DFT results

Calculations on monoclinic ScInAl2N4 (P2/m) with GGA-PBEsol yield a G_Hill of 146.6 GPa, a VRH Young's modulus of 360.7 GPa, an isotropic Poisson ratio (VRH) of 0.231, a polycrystalline longitudinal sound velocity of 8.682 km s⁻¹ and a polycrystalline shear wave velocity of 5.137 km s⁻¹.
With SevenNet-l3i5 (machine-learned potential), we obtain for Zr6AgAuZn4 (I4/mmm) (remark: doubtful: it relaxed to a cell whose proportions differ from the given one's by over 8%) a G_Hill of 24.53 GPa, a VRH Young's modulus of 68.48 GPa, a maximum zone-centre phonon frequency ω_max of the modelled cell of 190.4 cm^-1, an energy relative to the composition-weighted average of Zr3AgZn2 and Zr3AuZn2 in their P4/mmm forms of -0.828 meV per atom, an isotropic Poisson ratio (VRH) of 0.396 and a polycrystalline longitudinal sound velocity of 4.229 km s⁻¹.
Calculations on tetragonal ZnIn6SnN8 (P-42m) with PET-OMat-S (machine-learned potential) yield a G_Hill of 57.20 GPa, a VRH Young's modulus of 148.0 GPa, a c11 of 166.3 GPa, a c12 of 97.93 GPa, a c13 of 96.78 GPa and a c33 of 160.1 GPa.
Calculations on Mg3CdO2S2 (C2) with SevenNet-l3i5+D3(BJ) (machine-learned potential) yield a G_Hill of 23.11 GPa, a VRH Young's modulus of 62.72 GPa, an isotropic Poisson ratio (VRH) of 0.357, a polycrystalline longitudinal sound velocity of 5.520 km s⁻¹, a polycrystalline shear wave velocity of 2.604 km s⁻¹ and a Debye temperature from elastic wave velocities of 338.4 K.
Calculations on tetragonal Mn2CuSi (P4/mmm) with PET-OMat-S (machine-learned potential) yield a G_Hill of 77.05 GPa, a VRH Young's modulus of 196.3 GPa, an isotropic Poisson ratio (VRH) of 0.274, a polycrystalline longitudinal sound velocity of 5.956 km s⁻¹, a polycrystalline shear wave velocity of 3.325 km s⁻¹ and a Debye temperature from elastic wave velocities of 481.4 K.
With GGA-PBEsol, we obtain for orthorhombic Cs2Pd2PtSe4 (Fmmm) a G_Hill of 8.81 GPa, a VRH Young's modulus of 22.98 GPa, a maximum zone-centre phonon frequency ω_max of the modelled cell of 249.5 cm^-1, an energy relative to the composition-weighted average of Cs2Pt3Se4 and Cs2Pd3Se4 in their Fmmm forms of -2.686 meV per atom, an isotropic Poisson ratio (VRH) of 0.305 and a polycrystalline longitudinal sound velocity of 2.208 km s⁻¹.
Calculations on tetragonal HfZrCO (P4/mmm) with PET-OMAD-S (machine-learned potential) yield a G_Hill of 113.7 GPa, a VRH Young's modulus of 290.2 GPa, a c11 of 347.5 GPa, a c12 of 203.6 GPa, a c13 of 81.70 GPa and a c33 of 518.3 GPa.
Calculations on tetragonal LaRuP (P4/nmm) with MACE-MPA-0 (machine-learned potential) (remark: doubtful: it relaxed to a cell whose proportions differ from the given one's by over 8%) yield a G_Hill of 34.21 GPa, a VRH Young's modulus of 85.72 GPa, a c11 of 182.3 GPa, a c12 of 80.71 GPa, a c13 of 44.29 GPa and a c33 of 34.81 GPa.
With PET-OMAD-S (machine-learned potential), we obtain for rhombohedral Ga4Al3P7 (R3m) a G_Hill of 43.98 GPa, a VRH Young's modulus of 111.6 GPa, a c11 of 147.8 GPa, a c12 of 50.88 GPa, a c13 of 42.00 GPa and a c33 of 157.5 GPa.
With MACE-MPA-0 (machine-learned potential), we obtain for tetragonal ScZrRuAu (P4mm) a G_Hill of 39.28 GPa, a VRH Young's modulus of 106.2 GPa, a c11 of 191.7 GPa, a c12 of 73.66 GPa, a c13 of 103.5 GPa and a c33 of 136.8 GPa.
Calculations on Ni9Ga2Ge (P-3m1) with PET-OMat-S (machine-learned potential) yield a G_Hill of 78.46 GPa, a VRH Young's modulus of 205.9 GPa, a maximum zone-centre phonon frequency ω_max of the modelled cell of 279.7 cm^-1, an energy relative to the composition-weighted average of Ni3Ge and Ni3Ga in their Pm-3m forms of -1.045 meV per atom, an isotropic Poisson ratio (VRH) of 0.312 and a polycrystalline longitudinal sound velocity of 5.653 km s⁻¹.
Calculations on tetragonal Lu2WO6 (I-42m) with PET-MAD-S 1.6 (machine-learned potential) yield a G_Hill of 44.95 GPa, a VRH Young's modulus of 121.7 GPa, a c11 of 172.4 GPa, a c12 of 128.6 GPa, a c13 of 103.4 GPa and a c33 of 232.1 GPa.
Calculations on orthorhombic Hf2ZrCo3Zn3In3 (Imm2) with GGA-PBEsol yield a G_Hill of 42.00 GPa, a VRH Young's modulus of 114.7 GPa, a maximum zone-centre phonon frequency ω_max of the modelled cell of 225.8 cm^-1, an energy relative to the composition-weighted average of ZrCoZnIn and HfCoZnIn in their F-43m forms of -0.435 meV per atom, an isotropic Poisson ratio (VRH) of 0.365 and a polycrystalline longitudinal sound velocity of 4.381 km s⁻¹.
With PET-OMAD-S (machine-learned potential), we obtain for tetragonal ScTiCu (P4/nmm) a G_Hill of 42.89 GPa, a VRH Young's modulus of 111.2 GPa, a c11 of 135.1 GPa, a c12 of 56.89 GPa, a c13 of 76.15 GPa and a c33 of 134.2 GPa.
Calculations on Ag2CdO4 (I41/a) with PET-OMat-S+D3(BJ) (machine-learned potential) yield a G_Hill of 42.29 GPa, a VRH Young's modulus of 112.7 GPa, a c11 of 171.4 GPa, a c12 of 74.05 GPa, a c13 of 80.03 GPa and a c33 of 199.6 GPa.
With PET-OMAD-S (machine-learned potential), we obtain for orthorhombic TiMoSi (Fmmm) a G_Hill of 96.19 GPa, a VRH Young's modulus of 244.5 GPa, an isotropic Poisson ratio (VRH) of 0.271, a polycrystalline longitudinal sound velocity of 6.836 km s⁻¹, a polycrystalline shear wave velocity of 3.831 km s⁻¹ and a Debye temperature from elastic wave velocities of 520.4 K.
Calculations on Zr2Mo3Al (R-3m) with SevenNet-0 (machine-learned potential) yield a G_Hill of 35.87 GPa, a VRH Young's modulus of 100.4 GPa, a c11 of 227.2 GPa, a c12 of 168.7 GPa, a c13 of 120.6 GPa and a c33 of 224.5 GPa.
With r²SCAN, we obtain for 4H-SiC (P63mc) a G_Hill of 203.7 GPa, a VRH Young's modulus of 470.7 GPa, a c11 of 527.9 GPa, a c12 of 108.6 GPa and a c13 of 49.37 GPa. When it is measured, the Young's modulus is 440 GPa (mixed 4H and 6H, ceramic, 1 wt% C added, 0.22 wt% O in powder, mainly 6H), the C11 is 502 GPa (hexagonal (4H, 6H), single crystal, one value given for both 4H and 6H), the C12 is 95 GPa (hexagonal (4H, 6H), single crystal, one value given for both 4H and 6H) and the C13 is 56 GPa (hexagonal (4H, 6H), single crystal, one value given for both 4H and 6H). When SiC (hexagonal (α)) is measured, the shear modulus is 192 GPa (ceramic, 293 K, high purity, hot-pressed powder).
With GGA-PBEsol, we obtain for Ca3PdAg2 (P4/mmm) a G_Hill of 21.70 GPa, a VRH Young's modulus of 56.57 GPa, a c11 of 70.84 GPa, a c12 of 36.71 GPa, a c13 of 36.79 GPa and a c33 of 69.17 GPa.
With GGA-PBEsol, we obtain for Cs2InAs (Amm2) a G_Hill of 4.36 GPa, a VRH Young's modulus of 11.89 GPa, an isotropic Poisson ratio (VRH) of 0.363, a polycrystalline longitudinal sound velocity of 2.119 km s⁻¹ and a polycrystalline shear wave velocity of 0.983 km s⁻¹.
Calculations on Ti3Mo3PtAl (R3) with EAM (force field) yield a G_Hill of 62.89 GPa, a VRH Young's modulus of 167.2 GPa, a c11 of 234.9 GPa, a c12 of 110.0 GPa, a c13 of 135.7 GPa and a c33 of 238.0 GPa.
Calculations on alpha-Ti (P63/mmc) with PET-OMAD-S (machine-learned potential) yield a G_Hill of 47.74 GPa, a VRH Young's modulus of 124.9 GPa, a c11 of 174.7 GPa, a c12 of 79.04 GPa, a c13 of 69.01 GPa and a c33 of 195.7 GPa. Experimentally, Ti (P63/mmc) has a shear modulus of 45 GPa (298 K, annealed), a Young's modulus of 106 GPa (hcp), a C11 of 162 GPa (hcp, single crystal), a C12 of 90 GPa (experimental value quoted from Landolt-Börnstein), a C13 of 69 GPa (hcp alpha, single crystal, ultrasonic) and a C33 of 180.7 GPa (α, hexagonal close-packed, single crystal, 298 K, adiabatic).
Calculations on CaCN2 (R-3m) with GGA-PBEsol (remark: doubtful: it relaxed to a cell whose proportions differ from the given one's by over 8%) yield a G_Hill of 19.26 GPa, a VRH Young's modulus of 53.20 GPa, a maximum zone-centre phonon frequency ω_max of the modelled cell of 2074 cm^-1 and an isotropic Poisson ratio (VRH) of 0.381.
Calculations on orthorhombic Ba2Ag2S3O (Fmmm) with MACE-MPA-0 (machine-learned potential) yield a G_Hill of 23.94 GPa, a VRH Young's modulus of 62.62 GPa, a maximum zone-centre phonon frequency ω_max of the modelled cell of 345.2 cm^-1, an isotropic Poisson ratio (VRH) of 0.308, a polycrystalline longitudinal sound velocity of 4.086 km s⁻¹ and a polycrystalline shear wave velocity of 2.152 km s⁻¹.